Computed values

- ClO2F3 (Pnma): diffusion Monte Carlo on cohesion (with LDA's fixed nodes) DMC cohesive energy 1.57 eV per atom
- L21 Ni2ZnGe: r²SCAN calculated density 8.99 g/cc, E_compound − E_competing phases 48 meV atom⁻¹, E_coh 3.87 eV per atom, density of states at the Fermi level 0.44 per eV per atom
- Ra2UZrO6 (Fm-3m): r2SCAN+U largest atom-resolved magnetic moment 1.66 μ_B, magnetization 0.00 T, energy change from FM to the most stable non-FM ordering -1 meV per magnetic atom
- K3Nb(O2)4 (I-42m): r2SCAN+rVV10 calculated density 3.21 g/cc, E_compound − E_competing phases 98 meV atom⁻¹, E_coh 4.28 eV per atom
- Na2Co(CO3)2 (R-3): r2SCAN+U net spin moment 0.00 μB/atom
- NaLaMnH7 (P-421m): GGA-PBEsol net spin moment 0.00 μB/atom
- gamma-Nb4N3, compare: mixture: BEEF-vdW against the same mixture BEEF-vdW decomposition energy ΔE_d (compound minus competing-phase mixture) 64 meV atom⁻¹
- BaCu5Al2Ge (Cmcm): r²SCAN net spin moment 0.00 μB/atom
- AlSiSe3 (P-31m): r2SCAN+rVV10 calculated density 4.25 g/cc, E_compound − E_competing phases -1 meV atom⁻¹, E_coh 4.06 eV per atom
- TiB4O8 (I41/a): HSE calculated minimum direct energy gap 5.89 eV, calculated density 2.29 g/cc, E_compound − E_competing phases 44 meV atom⁻¹
- KNaMgO2 (C2/c): r²SCAN net spin moment 0.00 μB/atom
- Sr2Ni2GeP (Pnma): r2SCAN+rVV10 net spin moment 0.00 μB/atom
- rubidium tungstate (C2/m): r2SCAN+rVV10 ΔH_f -2.38 eV per atom
- LiY4RhSi4 (P21/m): r²SCAN mean atomic volume 20.1 Å^3/atom
- KTcAgH9 (Amm2): r²SCAN mean atomic volume 10.2 Å^3/atom
- KNaSO4 (P-3m1): HSE mean atomic volume 14.2 Å^3/atom [experiment: KNaSO4 (P3m1): volume 13.96 Å³/atom (diffraction)]
- trigonal potassium hexafluorogermanate: r2SCAN0 net spin moment 0.00 μB/atom
- SrMgCu (Pnma): r²SCAN mean atomic volume 25.6 Å^3/atom
- ZnAl2SnN4 (I-4): r2SCANh calculated minimum direct energy gap 2.97 eV, calculated density 5.20 g/cc, E_compound − E_competing phases 15 meV atom⁻¹
- AgTaCl6 (R3): r2SCAN+rVV10 calculated density 4.13 g/cc, E_coh 3.82 eV per atom
- Co2RhSn (F-43m), compare: mixture: RPBE volume calculated with the RPBE functional 14.59 Å^3/atom, RPBE enthalpy of formation ΔH_f at 0 K 0.010 eV per atom, maximum atomic moment m_max at the RPBE level 1.75 μ_B
- manganese monobromide (C2/m): r2SCAN+U+rVV10 largest atom-resolved magnetic moment 4.50 μ_B, magnetization 0.00 T, energy change from FM to the most stable non-FM ordering -188 meV per magnetic atom
- Li2TiVO4 (P2/m): r2SCAN+U net spin moment 0.00 μB/atom
- Rb4(O2)3 (R3c): r²SCAN largest atom-resolved magnetic moment 0.24 μ_B, magnetization 0.12 T, magnitude of the spin polarisation of the Fermi-level density of states 100 %
- La4Cu5Sb8 (P4mm): r²SCAN calculated density 7.45 g/cc, E_compound − E_competing phases 25 meV atom⁻¹, E_coh 4.03 eV per atom, density of states at the Fermi level 0.20 per eV per atom
- LaCu3Mn4O12 (P1): r²SCAN largest atom-resolved magnetic moment 2.54 μ_B, magnetization 0.54 T, energy change from FM to the most stable non-FM ordering 7 meV per magnetic atom
- (SBrF2)(AsF6) (P1): r2SCAN+D4 ΔH_f -1.88 eV per atom
- Ti2SI2 (P-3m1), NM calculation: rev-vdW-DF2 ΔH_f -1.05 eV per atom
- Ba3WO3(BO3)2 (R3m): r²SCAN mean atomic volume 13.7 Å^3/atom
- RaSr2SeBr4 (I4/mcm): r2SCAN+rVV10 calculated density 5.36 g/cc, E_compound − E_competing phases 61 meV atom⁻¹, E_coh 4.16 eV per atom
- BaCrSi4O10 (P4/ncc): r2SCAN+U (remark: the magnetic order is undecided) net spin moment 0.00 μB/atom
- V2NiB6 (P6/mmm): r²SCAN net spin moment 0.00 μB/atom